{"formula": "IrCoZr₂Sb₂", "sg": "#6", "xc": "r²SCAN", "pressure coefficient of the band gap dE_g/dP [meV/GPa]": 3.0, "computed band gap volume deformation potential [eV]": -0.46, "computed volume deformation potential of the minimum direct band gap [eV]": -0.57, "bulk modulus [GPa]": 153}
{"formula": "FeLiGe₂O₆", "sg": "#15", "xc": "r2SCAN+U", "pressure coefficient of the band gap dE_g/dP [meV/GPa]": -0.2, "computed band gap volume deformation potential [eV]": 0.02, "computed volume deformation potential of the minimum direct band gap [eV]": 0.00, "fractional change in magnetic moment per fractional change in volume": 0.06, "bulk modulus [GPa]": 99.2}
{"formula": "SrFe₂Se₄O₁₂", "sg": "#10", "xc": "r2SCAN+U", "pressure coefficient of the band gap dE_g/dP [meV/GPa]": -0.9, "computed band gap volume deformation potential [eV]": 0.05, "computed volume deformation potential of the minimum direct band gap [eV]": -0.09, "fractional change in magnetic moment per fractional change in volume": 0.00, "bulk modulus [GPa]": 50.5}
{"formula": "Zn₄Si₂O₇(OH)₂·H₂O", "sg": "#44", "xc": "r²SCAN", "pressure coefficient of the band gap dE_g/dP [meV/GPa]": 24.8, "computed band gap volume deformation potential [eV]": -2.10, "computed volume deformation potential of the minimum direct band gap [eV]": -2.02, "bulk modulus [GPa]": 84.4, "expt.": "bulk modulus = 74 GPa (hemimorphite, single crystal, 298 K, adiabatic, Voigt-Reuss-Hill average from single-crystal moduli, Brillouin spectroscopy)"}
{"formula": "BeGeAsP", "sg": "#9", "xc": "r²SCAN", "pressure coefficient of the band gap dE_g/dP [meV/GPa]": -18.4, "computed band gap volume deformation potential [eV]": 1.54, "computed volume deformation potential of the minimum direct band gap [eV]": 1.95, "bulk modulus [GPa]": 83.7}
{"formula": "AlNd₂O₃N", "sg": "#107", "xc": "r²SCAN", "remark": "4f levels left out", "pressure coefficient of the band gap dE_g/dP [meV/GPa]": -3.6, "computed band gap volume deformation potential [eV]": 0.69, "computed volume deformation potential of the minimum direct band gap [eV]": 0.99, "bulk modulus [GPa]": 191}
{"formula": "ordered BaTe₀.₈S₀.₂", "sg": "#71", "xc": "r2SCAN+rVV10", "pressure coefficient of the band gap dE_g/dP [meV/GPa]": -58.6, "computed band gap volume deformation potential [eV]": 2.00, "computed volume deformation potential of the minimum direct band gap [eV]": 2.08, "bulk modulus [GPa]": 34.2}
{"formula": "C12H8BrFO", "sg": "Cc", "xc": "r2SCAN+rVV10", "pressure coefficient of the band gap dE_g/dP [meV/GPa]": -106, "computed band gap volume deformation potential [eV]": 1.22, "computed volume deformation potential of the minimum direct band gap [eV]": 0.94, "bulk modulus [GPa]": 11.5}
{"formula": "Ni₅HfO₁₀B₂", "sg": "#62", "xc": "r2SCAN+U", "pressure coefficient of the band gap dE_g/dP [meV/GPa]": -4.4, "computed band gap volume deformation potential [eV]": 0.78, "fractional change in magnetic moment per fractional change in volume": 0.04, "bulk modulus [GPa]": 177}
{"formula": "barium hydroxybromide", "sg": "#62", "xc": "r²SCAN", "pressure coefficient of the band gap dE_g/dP [meV/GPa]": 137, "computed band gap volume deformation potential [eV]": -3.21, "computed volume deformation potential of the minimum direct band gap [eV]": -3.21, "bulk modulus [GPa]": 23.5}
{"formula": "CrN₆H₁₈I₇", "sg": "#12", "xc": "r2SCAN+U+rVV10", "pressure coefficient of the band gap dE_g/dP [meV/GPa]": -66.0, "computed band gap volume deformation potential [eV]": 1.01, "computed volume deformation potential of the minimum direct band gap [eV]": 1.02, "fractional change in magnetic moment per fractional change in volume": 0.03, "bulk modulus [GPa]": 15.2}
{"formula": "ZnCu₂F₈", "sg": "#14", "xc": "r²SCAN", "pressure coefficient of the band gap dE_g/dP [meV/GPa]": -58.3, "computed band gap volume deformation potential [eV]": 2.36, "computed volume deformation potential of the minimum direct band gap [eV]": 2.39, "bulk modulus [GPa]": 40.4}
{"formula": "NaGeNbO₅", "sg": "#14", "xc": "r²SCAN", "pressure coefficient of the band gap dE_g/dP [meV/GPa]": 5.8, "computed band gap volume deformation potential [eV]": -0.42, "computed volume deformation potential of the minimum direct band gap [eV]": -0.42, "bulk modulus [GPa]": 73.5}
{"formula": "PtY₂CaO₆", "sg": "#14", "xc": "r²SCAN", "pressure coefficient of the band gap dE_g/dP [meV/GPa]": 17.0, "computed band gap volume deformation potential [eV]": -2.40, "bulk modulus [GPa]": 141}
{"formula": "W₂CaO₆", "sg": "#1", "xc": "r2SCAN+U", "pressure coefficient of the band gap dE_g/dP [meV/GPa]": -7.9, "computed band gap volume deformation potential [eV]": 1.29, "computed volume deformation potential of the minimum direct band gap [eV]": 1.36, "fractional change in magnetic moment per fractional change in volume": 0.34, "bulk modulus [GPa]": 163}
{"formula": "barium tungstate", "sg": "#141", "xc": "r²SCAN", "pressure coefficient of the band gap dE_g/dP [meV/GPa]": -2.0, "computed band gap volume deformation potential [eV]": 0.11, "computed volume deformation potential of the minimum direct band gap [eV]": -0.44, "bulk modulus [GPa]": 56.6, "expt.": "BaWO4 (scheelite, I41/a): pressure slope of the gap = 8.9 meV/GPa (direct gap), bulk modulus = 57 GPa (powder x-ray diffraction under pressure)"}
{"formula": "CaB2S4", "sg": "R-3", "xc": "r²SCAN", "pressure coefficient of the band gap dE_g/dP [meV/GPa]": -101, "computed band gap volume deformation potential [eV]": 2.76, "computed volume deformation potential of the minimum direct band gap [eV]": 2.76, "bulk modulus [GPa]": 27.2}
{"formula": "Ga4Al2O9", "sg": "P-3c1", "xc": "r²SCAN", "pressure coefficient of the band gap dE_g/dP [meV/GPa]": 47.3, "computed band gap volume deformation potential [eV]": -11.4, "computed volume deformation potential of the minimum direct band gap [eV]": -11.8, "bulk modulus [GPa]": 242}
{"formula": "La4Co3CrO12", "sg": "P-1", "xc": "r2SCAN+U", "pressure coefficient of the band gap dE_g/dP [meV/GPa]": -9.7, "computed band gap volume deformation potential [eV]": 1.73, "fractional change in magnetic moment per fractional change in volume": 1.31, "bulk modulus [GPa]": 179}
{"formula": "Mo₄GaSe₈", "sg": "#44", "xc": "r²SCAN", "pressure coefficient of the band gap dE_g/dP [meV/GPa]": -16.3, "computed band gap volume deformation potential [eV]": 1.36, "computed volume deformation potential of the minimum direct band gap [eV]": 0.83, "fractional change in magnetic moment per fractional change in volume": 0.59, "bulk modulus [GPa]": 83.4}
{"formula": "antimony pentafluoride", "sg": "#15", "xc": "r2SCAN+rVV10", "pressure coefficient of the band gap dE_g/dP [meV/GPa]": -23.8, "computed band gap volume deformation potential [eV]": 0.45, "computed volume deformation potential of the minimum direct band gap [eV]": 0.68, "bulk modulus [GPa]": 19.0}
{"formula": "Ca10(O2)(PO4)6", "sg": "P-3", "xc": "r²SCAN", "pressure coefficient of the band gap dE_g/dP [meV/GPa]": 32.7, "computed band gap volume deformation potential [eV]": -3.09, "computed volume deformation potential of the minimum direct band gap [eV]": -3.16, "bulk modulus [GPa]": 94.5}
{"formula": "V₄NiCuO₁₂", "sg": "#5", "xc": "r2SCAN+U", "pressure coefficient of the band gap dE_g/dP [meV/GPa]": 8.2, "computed band gap volume deformation potential [eV]": -0.59, "computed volume deformation potential of the minimum direct band gap [eV]": -0.59, "fractional change in magnetic moment per fractional change in volume": -0.02, "bulk modulus [GPa]": 71.6}
{"formula": "barium manganese fluoride", "sg": "#36", "xc": "r2SCAN+U", "pressure coefficient of the band gap dE_g/dP [meV/GPa]": 10.8, "computed band gap volume deformation potential [eV]": -0.58, "computed volume deformation potential of the minimum direct band gap [eV]": -0.55, "fractional change in magnetic moment per fractional change in volume": 0.02, "bulk modulus [GPa]": 53.5}